compound & space group & case & functional & remark & calculated electronic band gap [eV] & measured \\
\hline
(10$\bar{1}$0)-oriented Hf$_{3}$IrAu$_{2}$Al$_{3}$ surface & No. 189 & 17.3 Å film & HISS & - & 0.00 & - \\
(010)-oriented LiLa$_{2}$ReO$_{6}$ surface & No. 14 & 8.5 Å film & HSE06 & - & 1.50 & - \\
Bi$_{2}$Se$_{2}$Te & No. 160 & atomically thin sheet, 2 layers & HSE06+D3 & - & 0.87 & bulk Bi2Se2Te (alloy, R-3m): band gap 0.25 eV (ARPES at 10-80 K) \\
SrO2 & C2/c & (010) surface, 5.7 Å film & HISS & - & 3.12 & - \\
L12 NbRu3 & Pm-3m & - & HSE06 & - & 0.00 & NbRu3 (phase not stated): band gap 0 eV (a metal, no gap) \\
(100)-oriented lutetium(III) telluride surface & No. 70 & 8.4 Å film & HSE06 & - & 1.67 & - \\
LaYPS & No. 160 & - & HSE06 & - & 0.00 & - \\
(0001)-oriented Sc$_{4}$Pd$_{2}$Al surface & No. 166 & 22.0 Å film & HSE06 & - & 0.00 & - \\
chalcopyrite copper gallium selenide & No. 122 & - & HSE06 & - & 1.36 & band gap 1.68 eV (bulk) \\
(11$\bar{2}$0)-oriented CaRuGa$_{2}$ surface & No. 166 & 10.5 Å film & HSE06 & - & 0.00 & - \\
(110)-oriented ZrPtPdIn surface & No. 216 & 4.6 Å film & HSE06 & - & 0.00 & - \\
(11$\bar{2}$0)-oriented KLiTlSb surface & No. 160 & 7.1 Å film & HSE12 & - & 0.82 & - \\
(11$\bar{2}$0)-oriented CdAlSbSe surface & No. 160 & 10.8 Å film & HSE06 & - & 1.88 & - \\
Au$_{2}$Ag$_{8}$Zn & No. 12 & - & HSE06 & - & 0.00 & - \\
Pt$_{5}$Ga$_{3}$ & No. 55 & - & HSE06 & - & 0.00 & - \\
RuCo2Ag & P3m1 & - & rev-vdW-DF2 & - & 0.00 & - \\
(100)-oriented SrMg$_{2}$PtIn surface & No. 107 & 8.7 Å film & SOGGA & - & 0.00 & - \\
(11$\bar{2}$0)-oriented Ti$_{2}$FeCoSb$_{2}$ surface & No. 160 & 4.1 Å film & r2SCAN & doubtful: the gap is so narrow that the bands may be crossed or inverted & 0.12 & - \\
Zn2PAt & I-42d & - & HSE06 & - & 2.09 & - \\
(11$\bar{2}$0)-oriented NiCu$_{5}$ surface & No. 164 & 5.0 Å film & HSE12s & - & 0.00 & - \\
V2O3 & C2/m & - & HSE06 & - & 0.00 & V2O3 (phase not stated): band gap 0.66 eV (70 K) \\
Ti$_{2}$NbNi$_{3}$Cu$_{3}$Al$_{3}$ & No. 44 & - & BLYP & - & 0.00 & - \\
Ru4AuAl5 & P4/mmm & (110) surface, 4.3 Å film & r2SCAN & - & 0.00 & - \\
MnFe$_{5}$CoGe & No. 6 & - & HISS & - & 0.00 & - \\
RuWO5 & Pmma & (100) surface, 3.8 Å film & HSE06 & - & 0.00 & - \\
Sr$_{8}$MgIn$_{2}$ & No. 71 & - & HSE06 & - & 0.00 & - \\
(010)-oriented Sr$_{3}$InAlSi$_{2}$ surface & No. 44 & 7.2 Å film & PBEsol & - & 0.00 & - \\
MoVS$_{4}$ & No. 8 & - & PBEsol+DMFT & - & 0.00 & - \\
(101)-oriented SrY$_{4}$In$_{5}$ surface & No. 123 & 11.1 Å film & rev-vdW-DF2 & - & 0.00 & - \\
Fe$_{2}$SiGe & No. 123 & - & HSE06 & - & 0.00 & - \\
Y$_{4}$BS$_{3}$ & No. 65 & - & PBEsol & - & 0.00 & - \\
ScInSb$_{6}$Se$_{8}$Te$_{4}$ & - & atomically thin sheet & HSE06 & - & 0.97 & - \\